| Crystal | Space group | System | Theory | Remark | Cell volume per atom [Å³ per atom] | experiment |
|---|---|---|---|---|---|---|
| C₂₆H₂₆S₂ | P1̄, triclinic | at p = 4 GPa | HSE06+D3(BJ) | doubtful: the cell isn't fully relaxed | 8 | C26H26S2 (P-1) at ambient pressure: volume = 9.44 Å³/atom (120 K, diffraction) |